With DFT-r2SCAN, we obtain for ScVB4 (Immm, no. 71) a density of states within about 0.2 eV of the Fermi level of 0.178 states/eV per atom, a Drude plasma energy (mean over directions) of 3.052 eV and a resistivity times mean free path, ρλ (mean over directions) of 25.93 10⁻¹⁶ Ω m². Calculations on FeB-type zirconium monosilicide with optPBE-vdW yield a density of states within about 0.2 eV of the Fermi level of 0.262 states/eV per atom and an energy relative to the Cmcm structure of -0.93 meV/atom. With DFT-HSE06, we obtain for zinc-blende nickel mononitride a density of states within about 0.2 eV of the Fermi level of 0.643 states/eV per atom and a mean Fermi velocity of 7.053 10⁵ m/s. With r²SCAN+D3(BJ), we obtain for trigonal BaSi2 (P-3m1) (-0.75% biaxial strain in the (0001) plane) a density of states within about 0.2 eV of the Fermi level of 0.295 states/eV per atom, a mean Fermi velocity of 5.929 10⁵ m/s, an energy relative to the unstrained cell of 1.232 meV/atom and a mean in-plane stress, positive in tension of -1.089 GPa. With r²SCAN-L, we obtain for SrTiPt2Al (I-4m2, no. 119) a density of states within about 0.2 eV of the Fermi level of 1.047 states/eV per atom. Calculations on Sr2Cr3As2O2 (I-4m2, no. 119) (under 12 GPa pressure) with DFT-HSE06 yield a density of states within about 0.2 eV of the Fermi level of 0.171 states/eV per atom, a spin polarisation near the Fermi level of 2.74 % and a largest spin moment on one atom of 3.542 μB. When Sr2Cr3As2O2 (I4/mmm) at ambient pressure is measured, the ordered moment is 3.34 μB (for Cr, neutron powder diffraction). Calculations on MgAg2Cu (I4/mmm, no. 139) (ε_biax = +2.4% in the (110) plane) with r²SCAN+SOC yield a density of states within about 0.2 eV of the Fermi level of 0.287 states/eV per atom, a mean Fermi velocity of 12.59 10⁵ m/s and a mean in-plane stress, positive in tension of 3.515 GPa. Calculations on ZrTaAg (P4/nmm, no. 129) with DFT (LDA) yield a density of states within about 0.2 eV of the Fermi level of 0.894 states/eV per atom. With DFT-PBEsol, we obtain for V5Mo3 (Pmm2, no. 25) (with the lattice vectors of Ti5Mo3) a density of states within about 0.2 eV of the Fermi level of 1.299 states/eV per atom. Calculations on Nb4Mn (I4/m) (+3% biaxial strain in the (001) plane, other dimensions held) with r²SCAN+rVV10 yield a density of states within about 0.2 eV of the Fermi level of 0.912 states/eV per atom, an energy relative to the unstrained cell of 36.62 meV/atom and a mean in-plane stress, positive in tension of 11.12 GPa. Calculations on Zr2PdAl2 (P4/mbm, no. 127) with DFT-r2SCAN yield a density of states within about 0.2 eV of the Fermi level of 0.394 states/eV per atom. With DFT-PBEsol, we obtain for Cu3InSb2 (I4/mmm, no. 139) a density of states within about 0.2 eV of the Fermi level of 0.384 states/eV per atom. Calculations on Tl2SnSTe2 (P3m1) with LDA (VWN) yield a density of states within about 0.2 eV of the Fermi level of 0.597 states/eV per atom. With DFT-HSE06, we obtain for WRuCoPt (Pmmm, no. 47) (with the lattice vectors of WRuCoNi) a density of states within about 0.2 eV of the Fermi level of 0.420 states/eV per atom, a spin polarisation near the Fermi level of 30.56 % and a largest spin moment on one atom of 1.853 μB. Calculations on AlB3P2As2 (P3m1, no. 156) (ε_biax = +2% in the (0001) plane) with DFT-PBEsol yield a density of states within about 0.2 eV of the Fermi level of 0.141 states/eV per atom, an energy relative to the unstrained cell of 7.736 meV/atom and a mean in-plane stress, positive in tension of 4.715 GPa. With DFT (LDA), we obtain for Heusler ZrRu2Sn a density of states within about 0.2 eV of the Fermi level of 0.110 states/eV per atom. Calculations on Fe4Cu5 (I4/mmm) with rVV10 yield a density of states within about 0.2 eV of the Fermi level of 0.662 states/eV per atom, a spin polarisation near the Fermi level of -40.32 % and a largest spin moment on one atom of 2.389 μB. Calculations on Cu3AgIn (Cm, no. 8) (under 5 GPa pressure) with vdW-DF3-opt1 yield a density of states within about 0.2 eV of the Fermi level of 0.274 states/eV per atom. Calculations on Zr3Zn (Pmmm) with WC yield a density of states within about 0.2 eV of the Fermi level of 0.960 states/eV per atom. Calculations on AgLaZnIn2 (I4mm, no. 107) with DFT-HSE06 yield a density of states within about 0.2 eV of the Fermi level of 0.427 states/eV per atom. With DFT-HSE06, we obtain for LaPdGaSn (R3m, no. 160) a density of states within about 0.2 eV of the Fermi level of 0.378 states/eV per atom and a mean Fermi velocity of 6.812 10⁵ m/s. Calculations on ZrHf2Ru (P4mm, no. 99) (with the lattice vectors of ZrTa2Ru) with r²SCAN+SOC yield a density of states within about 0.2 eV of the Fermi level of 0.932 states/eV per atom and a mean Fermi velocity of 3.963 10⁵ m/s. Calculations on LaPd2In (R-3m, no. 166) with TM yield a density of states within about 0.2 eV of the Fermi level of 0.550 states/eV per atom and a mean Fermi velocity of 5.484 10⁵ m/s. Calculations on Ti2WAl5 (Pmmm, no. 47) with SCAN yield a density of states within about 0.2 eV of the Fermi level of 0.529 states/eV per atom. Calculations on CuAl4Si (R-3m, no. 166) with HSE03 (remark: doubtful: the k-mesh, or the interpolation on it, may be too coarse) yield a density of states within about 0.2 eV of the Fermi level of 0.289 states/eV per atom. Calculations on Ta2MoCO2 (Pm, no. 6) (with the lattice vectors of Ta2MoCN2) with r²SCAN+D3(BJ) yield a density of states within about 0.2 eV of the Fermi level of 0.574 states/eV per atom. With vdW-DF3-opt2, we obtain for Co3PtSi4 (R3, no. 146) a density of states within about 0.2 eV of the Fermi level of 0.429 states/eV per atom. Calculations on Ti2WAu (Ama2, no. 40) with DFT-PBEsol (remark: doubtful: the average over energy may be far from the value at the Fermi level itself, and can even change the other way) yield a density of states within about 0.2 eV of the Fermi level of 0.748 states/eV per atom. Calculations on L12 TiPd3 (+1.5% strain applied along the [111] axis) with WC (remark: doubtful: the average over energy may be far from the value at the Fermi level itself, and can even change the other way) yield a density of states within about 0.2 eV of the Fermi level of 0.605 states/eV per atom and a mean Fermi velocity of 1.993 10⁵ m/s. Calculations on ZrPd3Au2 (Cmmm) (+2% biaxial strain in the (001) plane) with DFT-r2SCAN yield a density of states within about 0.2 eV of the Fermi level of 0.315 states/eV per atom, an energy relative to the unstrained cell of 7.606 meV/atom and a mean in-plane stress, positive in tension of 3.537 GPa. With rVV10, we obtain for MoSSe (P21/m, no. 11) (with the lattice vectors of SnSSe) a density of states within about 0.2 eV of the Fermi level of 0.448 states/eV per atom, a spin polarisation near the Fermi level of 4.93 % and a largest spin moment on one atom of 1.618 μB. Calculations on Ti3Co2Ga3 (P-62m, no. 189) with HSEsol yield a density of states within about 0.2 eV of the Fermi level of 0.198 states/eV per atom.